Q: What does vdW-DF-cx give for COTe (R3m) (+1% uniaxial strain along [11-20]) (remark: doubtful)?
A: The CBM effective mass is 1.18 m_0.

Task: estimate the HSE06 result for cubic TiAgCuAl (F-43m).
Answer: electronic DOS in a window of about ±0.2 eV centered on the Fermi energy 0.360 states/eV per atom and Fermi-surface average of vF 6.242 10⁵ m/s

Task: estimate the rMS-RPBEl result for hexagonal Mn6BSi2 (P-62m) (without spin polarization).
Answer: electronic DOS in a window of about ±0.2 eV centered on the Fermi energy 1.592 states/eV per atom and E − EFM (FM-initialized reference) 254.4 meV per Mn atom

Task: estimate the HSE06 result for triclinic SrSbS4 (P-1).
Answer: calculated lowest direct band-gap energy E_dir 1.818 eV

Task: estimate the r2SCAN+D3(BJ) result for monoclinic C14H14Cl2N2O4Pt (C2/c) (under 1.5 GPa).
Answer: CBM effective mass 3.19 m_0

Task: estimate the LDA result for InGaSSe (P3m1).
Answer: arithmetic mean of the Voigt and Reuss shear moduli 19.03 GPa, VRH Young's modulus 47.91 GPa, stiffness matrix element C11 86.62 GPa, stiffness matrix element C12 24.58 GPa and stiffness matrix element C13 18.22 GPa

Task: estimate the r2SCAN result for hexagonal TiGe (P63/mmc).
Answer: lowest optical-branch frequency at the BZ center (negative for an imaginary mode) 116.7 1/cm

Task: estimate the HSE12s result for monoclinic C6H14S5 (C2) (under 3 GPa).
Answer: calculated lowest direct band-gap energy E_dir 5.008 eV

Task: estimate the PBEsol result for orthorhombic Sc3ZnC (Cmcm).
Answer: electronic DOS in a window of about ±0.2 eV centered on the Fermi energy 1.143 states/eV per atom

Task: estimate the BEEF-vdW result for rhombohedral SrRhF6 (R-3m).
Answer: net spin moment 0.12 μ_B/atom

Task: estimate the HSE06+D3 result for orthorhombic C6H10N2O4 (Ibam).
Answer: a-axis lattice constant 8.295 Å, b 12.22 Å, c lattice constant 6.921 Å, mass per unit volume 1.649 g/cm³, mean nearest-neighbour (NN) spacing 1.125 Å and shortest O–neighbor distance in the first coordination shell 1.258 Å
In experiments on it, a = 8.251, b = 12.409, c = 7.026 Å (293 K, diffraction, on the paper's own axes).

Task: estimate the MACE-MPA-0 (machine-learned potential) result for tetragonal Sc5Pt4Li (P4/mmm).
Answer: B0 86 GPa

Task: estimate the PBEsol result for Ti10Zn8AlGa (I4/mmm).
Answer: average volume per atom 14.9 A^3/atom

Task: estimate the r2SCAN result for Co7Al (Fm-3m) (+0.75% biaxial strain in the (001) plane).
Answer: net spin moment 1.43 μ_B/atom

Task: estimate the PET-OMat-S (machine-learned potential) result for orthorhombic Bi5As4Te (Immm).
Answer: lowest optical-branch frequency at the BZ center (negative for an imaginary mode) -90.81 1/cm

Task: estimate the GW (G0W0@PBE) result for tetragonal Ba2HfO4 (I4/mmm).
Answer: calculated band gap 4.75 eV

Q: What does WC give for cubic RbLaV2O6 (Fm-3m) (remark: doubtful: it includes the strain energy of another functional's geometry)?
A: The E_f is -2.66 eV per atom.

Q: What does PBEsol give for In3Ga5N5As3 (Pmm2)?
A: The E_f is -0.10 eV per atom.

Q: What does r2SCAN+SOC give for CuNiO2 (R-3m)?
A: The electronic DOS in a window of about ±0.2 eV centered on the Fermi energy is 0.453 states/eV per atom, the max. atomic spin moment ms is 1.076 μB and the largest single-atom μ_orb (magnitude) is 0.047 μB.

Task: estimate the PBEsol result for orthorhombic NaCaClBr2 (Cmcm).
Answer: CBM effective mass 0.34 m_0

Q: What does MACE-MPA-0 (machine-learned potential) give for hexagonal BaAl2Fe2O7 (P63/m) (under 4.5 GPa)?
A: The B0 is 129 GPa.

Task: estimate the PBEsol result for RuMo3 (P21/m).
Answer: average volume per atom 15.0 A^3/atom

Q: What does r2SCAN+rVV10 give for rhombohedral graphite (C) (R-3m) (+1% uniaxial strain along [0001])?
A: The average volume per atom is 8.8 A^3/atom.
Experiment gives unstrained C (R-3m) a volume of 8.74 Å³/atom (diffraction).

Q: What does HSE06+BSE give for orthorhombic PbSnO2 (Pmmn) (fixed BaSnO2 cell)?
A: The median ħω of optical transitions is 4.227 eV.